DFT results

Within GAM, Ni₂PtMo (space group I4/mmm) is found to have a cell volume per atom of 13.2 Å3/atom.

cubic perovskite SrFeO3 (space group Pm-3m) (+3% uniaxial strain along [001]) was studied in DFT (r2SCAN), where its cell volume per atom equals 11.4 Å3/atom.

dolomite-type BaB₂SnO₆ was studied in DFT (PBEsol), where its cell volume per atom equals 12.8 Å3/atom.

ZnCd₃S₂Se₂ (space group R3m) was studied in hybrid DFT (HSE06), where its cell volume per atom equals 25.7 Å3/atom.

Within DFT (r2SCAN), cubic TaKO₃ (+2% axial strain in the [111] direction) is found to have a cell volume per atom of 12.8 Å3/atom. Experiment gives unstrained TaKO3 (Pm-3m) a volume of 12.69 Å³/atom (298 K, diffraction).

Pt₂SrBaGe₆ (space group Amm2) was studied in hybrid DFT (HSE06), where its cell volume per atom equals 21.0 Å3/atom.

LiZn2InO4 (space group I-42m) was studied in DFT (PBEsol), where its cell volume per atom equals 12.2 Å3/atom.

Within r2SCAN-L, RbMgSbBr6 (space group P312) is found to have a cell volume per atom of 36.3 Å3/atom.